First-principles data

The (1 1 0) face of Fe2 Mn1 Ni3 (Amm2) (6.1 Å thin film) was studied in DFT-HSE06, where its theoretical bandgap energy equals 0.00 eV.

Within v2-sregTM, a neutral O interstitial in VGe2 (I4/mmm) (27-atom cell) is found to have a density of states N(E) averaged over approximately E_F ± 0.4 eV of 0.468 states/eV per atom.

Within DFT-PBEsol, the Se_C defect in 2H-SiC (1 out of 36) (remark: doubtful: the moment doesn't fit the electron count, so bands are partly filled on this k-mesh) is found to have a total magnetization of the cell of 0.553 μ_B and a maximum spin magnetic moment on a single atom of 0.015 μ_B.

Within LAK, the neutral Va_Si defect (next to 2 Ge and 2 Si) in Ge2 Si3 Sn1 (I-4m2) (30-atom cell, chemical potentials of the pure elements) (remark: doubtful: it includes the strain energy of another functional's geometry) is found to have a defect formation energy of 0.80 eV.

Within DFT-r2SCAN, the (1 1 0) face of Hf2 Mo1 Ru1 (P4/mmm) (6.8 Å thin film) is found to have a WF of 4.36 eV.

Within WC, Na1 O2 Tl1 (I41/amd) is found to have a theoretical direct band gap of 1.330 eV.

Within DFT (LDA), A-site-ordered perovskite LaFe4Cu3O12 is found to have a density of states N(E) averaged over approximately E_F ± 0.4 eV of 0.463 states/eV per atom, a DOS spin polarization near E_F of -28.79 % and a maximum spin magnetic moment on a single atom of 2.932 μ_B. When it is measured, the ordered moment is 4 μB (for Fe, 50 K, neutron powder diffraction).

The (100) surface of UCuSb2 (P4/nmm) (6.4 Å film) was studied in DFT (LDA), where its magnetization M equals 0.57 μB/atom.

Co substituting for Ni in SrNiO3 (Pm-3m) (1 in 8) was studied in DFT-HSE06 (remark: doubtful), where its substitution energy equals -0.91 eV.

Within r2SCAN+rVV10, La3Zn2 (I4/mmm) is found to have a theoretical bandgap energy of 0.00 eV.

Within optB88-vdW, the (0 0 1) face of La1 Si3 Sr1 (Cmcm) (14.1 Å thin film) is found to have a WF of 2.82 eV.

Within r2SCAN+rVV10, the (0 0 1) face of Cu2 Mn1 Zn6 (C2/m) (11.3 Å thin film) (remark: not the ground state; doubtful) is found to have a DOS spin polarization near E_F of -14.96 %.

Al substituting for Pt (site 3 of 3) in La4Pt3Cu (Pmm2) (1 in 12) was studied in r2SCAN+SOC (remark: doubtful: it includes the strain energy of another functional's geometry), where its substitution energy equals 1.92 eV.

The (11-20) face of Nb2CuC MAX phase (6.2 Å thin film) was studied in DFT-HSE06, where its density of states N(E) averaged over approximately E_F ± 0.2 eV equals 0.582 states/eV per atom.

Within DFT-PBEsol, the (1 1 0) face of N5 Sc4 Ti1 (I4/mmm) (6.6 Å thin film) is found to have a WF of 2.73 eV.

The neutral Au_Si defect in Au3 Rb1 Si1 (R3) (supercell size: 35 atoms) was studied in DFT-r2SCAN, where its mean radial shift ⟨Δr⟩ of the defect's first neighbours (negative if inward) equals 0.211 Å and its largest host-atom relaxation distance equals 0.379 Å.

Fe1 Nb2 (I4/mcm) was studied in TASK, where its theoretical bandgap energy equals 0.00 eV.

Within HISS, a freestanding sheet of Cu1 F3 is found to have a theoretical maximum bandgap in the neighbourhood of the Fermi energy of 4.604 eV, a theoretical gap between the highest occupied and lowest unoccupied levels of 4.604 eV and a maximum spin magnetic moment on a single atom of 1.336 μ_B.

YSc5Ga6O18 (P3) was studied in DFT-r2SCAN, where its effective mass of electrons equals 0.43 m_0.

RhCo3Ni2 (P3m1) was studied in DFT-r2SCAN, where its C13 equals 128.8 GPa, its C33 equals 394.7 GPa, its C44 equals 83.96 GPa, its maximum spin magnetic moment on a single atom equals 2.007 μ_B, its Poisson's ratio from the Hill-averaged bulk and shear moduli equals 0.313 and its polycrystalline longitudinal sound velocity equals 6.063 km/s.

Within DFT-PBEsol, the neutral Va_Cs defect in Ag2 Cs2 Hf1 Se4 (C222) (36-atom cell, chemical potentials of the pure elements) is found to have a defect formation energy of 3.10 eV.

The neutral Va_Zn defect (next to 7 Ga and 3 Zn) in Ga7 La1 Zn5 (C2) (supercell size: 26 atoms) was studied in DFT-r2SCAN, where its mean radial shift ⟨Δr⟩ of the defect's first neighbours (negative if inward) equals -0.134 Å and its largest host-atom relaxation distance equals 0.242 Å.

The neutral Va_C defect (site 1 of 2) in a sheet of B2 C8 N8 Zn1 (supercell size: 19 atoms) was studied in DFT-HSE06 (remark: doubtful: two programs disagree under PBEsol), where its maximum spin magnetic moment on a single atom equals 1.254 μ_B.

Within MACE-MPA-0 (machine-learned potential), V10Ge7 (P-31m) is found to have a C44 of 68.34 GPa and a Poisson's ratio from the Hill-averaged bulk and shear moduli of 0.286.

The (0 0 1) face of NaCl-type SrS (12.0 Å thin film) was studied in DFT (LDA) (remark: doubtful: it includes the strain energy of another functional's geometry), where its γ_surf equals 0.53 J/m2.

The (11-20) face of Cs1 Lu1 Te2 (R-3m) (6.6 Å thin film) was studied in r2SCAN+SOC, where its ionization potential equals 3.96 eV.

Within vdW-DF2, Co2 In2 La3 Y1 (Cm) (remark: doubtful: it includes the strain energy of another functional's geometry) is found to have an excess enthalpy over a mechanical mixture of Cmcm La2CoIn and Cmcm Y2CoIn of 14.55 meV/atom.

Within optB88-vdW, the (1 0 0) face of Ag1 In1 Se2 (Pna21) (7.3 Å thin film) is found to have a theoretical direct band gap of 1.154 eV. Experimentally, bulk Ag1 In1 Se2 (chalcopyrite, I-42d) has a band gap of 1.24 eV (300 K).

Within DFT-PBEsol, the (0 0 1) face of P1 Pd1 Ti1 (Pnma) (14.6 Å thin film) is found to have a γ_surf of 1.93 J/m2.

A neutral Au interstitial in Cs2AuBr7 (I4/mmm) (30-atom cell, from the pure elements) was studied in DFT (LDA) (remark: doubtful: it includes the strain energy of another functional's geometry), where its defect formation energy equals 1.05 eV.

The Li_Au defect in Au1 Si1 Sr1 (P-6m2) (1 out of 8) was studied in DFT (LDA), where its density of states N(E) averaged over approximately E_F ± 0.4 eV equals 0.575 states/eV per atom.

Within r2SCAN+rVV10, the (10-10) face of C1 O2 Zr6 (P-31m) (19.5 Å thin film) is found to have a density of states N(E) averaged over approximately E_F ± 0.2 eV of 0.743 states/eV per atom.